Simulation summary

When CaMoO4 (I41/a) is measured, the band gap is 3.79 eV (tetragonal scheelite, powder, UV-vis diffuse reflectance). HSE06 predicts that scheelite-type CaMoO4 has a calculated bandgap energy of 5.07 eV.
In experiments on EuP2Zn2 (P-3m1), a = 4.087 Å (trigonal CaAl2Si2-type, experimental lattice parameter from earlier work). RPBE gives EuP2Zn2 (space group P-3m1, trigonal) a unit-cell parameter a of 4.134 Å and a c lattice constant of 6.967 Å.